Computed values

orthorhombic NbMo2Si6 (niobium molybdenum silicide) in C222 by rev-vdW-DF2 -> electronic DOS in a window of about ±0.2 eV centered on the Fermi energy 0.296 states/eV per atom
rhombohedral Fe3SO6 in R3 by LDA -> electronic DOS in a window of about ±0.2 eV centered on the Fermi energy 0.701 states/eV per atom, degree of spin polarisation around EF -72.38 %, maximum site-projected spin moment 3.435 Bohr magnetons
cubic intermetallic AgCuNiSn in F-43m by AM05 -> electronic DOS in a window of about ±0.2 eV centered on the Fermi energy 0.455 states/eV per atom, average vF 7.192 10⁵ m/s
monoclinic intermetallic Ru2Ni2CuAl5 in P2/m, uniaxial strain ∥ [001]: +2.4% by rev-vdW-DF2 -> electronic DOS in a window of about ±0.2 eV centered on the Fermi energy 0.345 states/eV per atom
V2W3N5 in P-6m2, +2.4% uniaxial strain along [0001] by GGA-PBE -> electronic DOS in a window of about ±0.2 eV centered on the Fermi energy 0.371 states/eV per atom, strain energy 11.19 meV per atom, axial stress under uniaxial loading (tensile positive) 15.43 GPa
trigonal VSnSe4 (vanadium tin selenide) in P-3m1 by LDA -> electronic DOS in a window of about ±0.2 eV centered on the Fermi energy 0.454 states/eV per atom, degree of spin polarisation around EF 63.24 %, maximum site-projected spin moment 1.167 Bohr magnetons
Cu3Au-type Zn3Ti, uniaxial ε_[110] = +2%, ε⊥ = 0 by LDA -> electronic DOS in a window of about ±0.2 eV centered on the Fermi energy 0.770 states/eV per atom, average vF 3.520 10⁵ m/s, strain energy 3.327 meV per atom, axial stress under uniaxial loading (tensile positive) 4.051 GPa
monoclinic intermetallic Ag4PdAuSn2 in Pm by GGA-PBEsol -> electronic DOS in a window of about ±0.2 eV centered on the Fermi energy 0.312 states/eV per atom
L12 FeNi3 by GGA-PBEsol -> electronic DOS in a window of about ±0.2 eV centered on the Fermi energy 0.757 states/eV per atom, average vF 2.875 10⁵ m/s, degree of spin polarisation around EF -58.88 %, maximum site-projected spin moment 2.828 Bohr magnetons, polarization-averaged intraband plasma energy 5.907 eV, orientationally averaged ρλ figure of merit 8.405 10⁻¹⁶ Ω m² [lab value: ordered moment = 2.97 μB (for Fe, neutron diffraction)]
rhombohedral Mo4Te3 (molybdenum telluride) in R-3m, (0001) in-plane biaxial strain of +1.6%, no out-of-plane cell relaxation by GGA-PBE -> electronic DOS in a window of about ±0.2 eV centered on the Fermi energy 0.734 states/eV per atom, strain energy 6.177 meV per atom, ⟨σ∥⟩ (tension positive) 3.304 GPa
tetragonal ThRu2Si2 (thorium ruthenium silicide) in I4/mmm by r²SCAN -> electronic DOS in a window of about ±0.2 eV centered on the Fermi energy 0.445 states/eV per atom
Na2ReMoO6 in R-3, +2.4% shear strain between [1-100] and [0001] by r2SCAN+rVV10 -> electronic DOS in a window of about ±0.2 eV centered on the Fermi energy 0.275 states/eV per atom